{"formula": "Si2CN4", "sg": "No. 41", "xc": "GGA-PBE", "theoretical minimum vertical band gap [eV]": 4.395}
{"formula": "TlInSe2", "sg": "No. 140", "xc": "HSE", "theoretical minimum vertical band gap [eV]": 0.829, "measured": "smallest direct gap 1.36 eV (TlSe type, single crystal, forbidden direct transition, extrapolated to zero pressure, optical absorption)"}
{"formula": "Ge3Si3N8", "sg": "No. 174", "case": "under uniaxial strain of +2% in the [0001] direction", "xc": "PBE+D3(BJ)", "theoretical minimum vertical band gap [eV]": 3.324}
{"formula": "rock-salt NaBr", "sg": "No. 225", "xc": "PBEsol+SOC", "theoretical minimum vertical band gap [eV]": 3.767, "measured": "band gap 7.5 eV (NaCl structure, approximate value)"}
{"formula": "rock-salt MgS", "sg": "Fm-3m", "xc": "B3LYP", "theoretical minimum vertical band gap [eV]": 5.434}
{"formula": "BaTiO3", "sg": "Amm2", "case": "-3% biaxial strain in the (001) plane", "xc": "GW (G₀W₀@PBE)", "theoretical minimum vertical band gap [eV]": 4.294, "measured": "unstrained BaTiO3 (tetragonal, P4mm): smallest direct gap 3.13 eV (single crystal, 298 K, from k^2 extrapolation, optical absorption edge)"}
{"formula": "MgZnO2", "sg": "Pmc21", "case": "-2% uniaxial strain along [100]", "xc": "GGA-PBEsol", "theoretical minimum vertical band gap [eV]": 1.987, "measured": "MgZnO2 (alloy, P63mc): band gap 4.5 eV (film)"}
{"formula": "anatase (TiO2)", "xc": "HSE", "theoretical minimum vertical band gap [eV]": 3.965, "measured": "smallest direct gap 3.5 eV (anatase)"}
{"formula": "HfZrO4", "sg": "No. 115", "xc": "GW (G₀W₀@PBE)", "theoretical minimum vertical band gap [eV]": 6.005}
{"formula": "InGaN2", "sg": "No. 156", "xc": "PBE+D3", "theoretical minimum vertical band gap [eV]": 0.247, "measured": "In0.5Ga0.5N (alloy, wurtzite, P63mc): band gap 1.75 eV (film, 295 K, optical absorption)"}
{"formula": "CdSn2ZnO4", "sg": "No. 99", "case": "in the unit cell of MgSn2ZnO4", "xc": "r2SCAN+rVV10", "theoretical minimum vertical band gap [eV]": 1.182}
{"formula": "SiS2-type BeCl2", "xc": "r2SCAN+D3(BJ)", "theoretical minimum vertical band gap [eV]": 7.323}
{"formula": "WO2Cl2", "sg": "Pmc21", "case": "-3% uniaxial strain along [100], other dimensions held", "xc": "PBE0@PBE", "theoretical minimum vertical band gap [eV]": 3.976, "measured": "unstrained WO2Cl2 (Cc): band gap 2.8 eV (UV-vis diffuse reflectance)"}
{"formula": "β-Si3N4", "xc": "PBE0@PBE", "theoretical minimum vertical band gap [eV]": 6.745, "measured": "Si3N4 (cubic spinel, Fd-3m): band gap 4.8 eV (powder, soft X-ray absorption and emission spectroscopy)"}
{"formula": "Bi2InSbSe6", "case": "sheet", "xc": "r²SCAN", "theoretical minimum vertical band gap [eV]": 1.381}
{"formula": "Sb2WO6", "sg": "No. 41", "case": "under biaxial strain of -1% in the (001) plane", "xc": "GGA-PBEsol", "theoretical minimum vertical band gap [eV]": 1.232, "measured": "Sb2WO6 (P-1): band gap 2.42 eV (nanostructure, UV-vis absorption edge of a suspension)"}
{"formula": "SnSSe", "case": "sheet", "xc": "revPBE", "theoretical minimum vertical band gap [eV]": 1.243}
{"formula": "Zn4GeSiO8", "sg": "No. 82", "case": "under uniaxial strain of +1% in the [110] direction", "xc": "HSE03", "theoretical minimum vertical band gap [eV]": 3.903}
{"formula": "KYSn2O6", "sg": "No. 38", "case": "under an applied pressure of 5 GPa", "xc": "DFT-LDA", "theoretical minimum vertical band gap [eV]": 2.571}
{"formula": "Pb2TiSnO6", "sg": "No. 25", "case": "under biaxial strain of +1% in the (001) plane", "xc": "B3LYP", "theoretical minimum vertical band gap [eV]": 3.467}
{"formula": "TiSiO4", "sg": "No. 51", "xc": "GGA-PBE", "theoretical minimum vertical band gap [eV]": 3.332}
{"formula": "HfSiC2", "sg": "R3m", "xc": "HSE06@PBE", "theoretical minimum vertical band gap [eV]": 2.119}
{"formula": "B2AlP2As", "sg": "No. 156", "xc": "GW (G₀W₀@PBE)", "theoretical minimum vertical band gap [eV]": 2.344}
{"formula": "Na4Au2SbAs", "sg": "No. 38", "case": "under biaxial strain of +1.5% in the (100) plane", "xc": "HSE06@PBE", "theoretical minimum vertical band gap [eV]": 0.767}
{"formula": "MgCl2", "sg": "No. 225", "xc": "GLLB-SC", "theoretical minimum vertical band gap [eV]": 6.899, "measured": "MgCl2 (R-3m): band gap 9.2 eV"}
{"formula": "Si2C3", "sg": "I-4m2", "case": "+2.4% uniaxial strain along [001]", "xc": "DFT-LDA", "theoretical minimum vertical band gap [eV]": 1.668}
{"formula": "Pb2ZrTiO6", "sg": "No. 99", "xc": "GGA-PBE", "theoretical minimum vertical band gap [eV]": 2.934}
{"formula": "Zn2In2O5", "sg": "P63/mmc", "case": "+2% biaxial strain in the (0001) plane", "xc": "PBE0@PBE", "theoretical minimum vertical band gap [eV]": 3.191}
{"formula": "Ag4FCl3", "sg": "No. 123", "case": "under biaxial strain of +1% in the (110) plane", "xc": "GGA-PBE", "theoretical minimum vertical band gap [eV]": 2.036}
{"formula": "MgZnTe2", "sg": "No. 156", "case": "under biaxial strain of +1.5% in the (11-20) plane", "xc": "LAK", "theoretical minimum vertical band gap [eV]": 1.770}
{"formula": "γ-GaSe", "sg": "R3m", "xc": "HSE", "theoretical minimum vertical band gap [eV]": 1.582, "measured": "band gap 2.1 eV (Photoluminescence)"}
{"formula": "WMoSe4", "case": "2D slab, -0.75% in-plane uniaxial strain perpendicular to the shortest lattice vector", "xc": "HSE06@PBE", "theoretical minimum vertical band gap [eV]": 2.088}